| Crystal | Space group | Case | Functional | Volume [Å³ per atom] | measured |
|---|---|---|---|---|---|
| MnFeCo | P3m1 | +0.8% uniaxial strain along [11-20] | MACE-MPA-0 (machine-learned potential) | 11 | - |
| Mg3 Se1 Te2 | P3m1 | (0001) in-plane biaxial strain of +1% | r²SCAN+D4 | 31 | - |
| Co2 In1 Sb1 | P2$_1$ | under an applied pressure of 4 GPa | PBE | 15 | - |
| Fe4CoPdNi2 | Amm2 | - | EAM (force field) | 12 | - |
| Er2 Eu1 Pt2 | P4/mbm | - | PBE+U | 24 | - |
| cubic perovskite PbTiO$_3$ | - | - | r2SCAN | 12 | PbTiO3 (P4mm): volume 12.67 Å³/atom (158 K, diffraction) |
| Ga1 In1 N4 Sc2 | P$\bar{4}$2m | - | SevenNet-l3i5+D3(BJ) (machine-learned potential) | 14 | - |
| Ge5 Si1 Sn2 | P3m1 | - | PBEsol | 25 | - |
| GaAl2Sb2As | Imm2 | +0.5% biaxial strain in the (001) plane | PW91 | 28 | - |
| Ba2 H3 N1 Se6 | P$\bar{6}$2m | - | PBE+D3 | 24 | - |
| Cs2AgYCl6 | Fm-3m | -1% biaxial strain in the (001) plane | PBEsol | 29 | - |
| Os1 Zr1 | Pm$\bar{3}$m | - | PET-OMat-S (machine-learned potential) | 18 | volume 17.37 Å³/atom (diffraction) |
| As1 Ga2 P1 | Pmn2$_1$ | - | GFN1-xTB (tight binding) | 23 | - |
| Ge1 O6 Si2 | C2 | (001) in-plane biaxial strain of -0.5% | rigid-ion Morse (force field) | 14 | - |
| Mo1 N6 Nb2 Ta2 Ti1 | P$\bar{6}$ | - | SevenNet-0 (machine-learned potential) | 11 | - |
| Hg1 O2 Zn1 | P3m1 | - | PBEsol | 14 | - |